According to DFT-PBEsol, HgGaAlS₃Se [P1, No. 1] (-1% biaxial strain in the (010) plane) (remark: without LO-TO splitting) has a highest phonon wavenumber at q = 0 (without LO–TO splitting) of 440 1/cm. At the DFT (LDA) level, L21 TiCo₂Al shows a D(E) averaged from about 0.2 eV below to about 0.2 eV above EF of 0.822 states/eV per atom, an average Fermi velocity of 2.419 10⁵ m/s, a spin polarization near the Fermi level of 15.74 % and a maximum site-projected spin moment of 0.266 μ_B. Experiment gives it an ordered moment of 0.35 μB (for Co). At the AM05 level, W₂ZnO₄ [Fd3̄m, No. 227] (remark: doubtful: it includes the strain energy of another functional's geometry) shows an enthalpy of formation of -1.18 eV/atom. At the DFT-PBEsol level, NaGaSnO₄ [I4̄, No. 82] shows a harmonic average of the effective mass of holes over crystal directions of 1.184 mₑ, a Hill shear modulus of 18.01 GPa, a VRH-averaged elastic modulus E of 46.91 GPa, an elastic constant C11 of 78.50 GPa and an elastic constant C12 of 31.87 GPa. At the DD-RSH-CAM level, SrMgAlNbO₆ [F4̄3m, No. 216] shows a median photon energy hν for optical transitions of 10.81 eV. According to HISS+SOC, VGe2 [I4/mmm] has a D(E) averaged from about 0.2 eV below to about 0.2 eV above EF of 0.293 states/eV per atom and an average Fermi velocity of 6.958 10⁵ m/s. According to PET-MAD-S 1.6 (machine-learned potential), PbTe₂ [I4/mcm, No. 140] has a cell volume per atom of 33.7 A^3/atom. According to DD-RSH-CAM, wolframite-type gallium tantalate (-0.5% uniaxial strain along [100]) has a computed energy band gap of 6.39 eV. Experimentally, unstrained GaTaO4 (P2/c) has a band gap of 4.61 eV (powder, diffuse reflectance). At the DFT-r2SCAN level, Ga2Al2PSb3 [R3m] shows an enthalpy of formation of -0.27 eV/atom. According to HSE12s, AgCu₇ [P4/mmm, No. 123] has a D(E) averaged from about 0.2 eV below to about 0.2 eV above EF of 0.225 states/eV per atom. At the DFT-HSE06 level, Hf₂Mn₃Ga [R3̄m, No. 166] shows a cell volume per atom of 14.4 A^3/atom. According to HISS, Sn₄SSe₂Te [R3m, No. 160] has a computed energy band gap of 0.38 eV.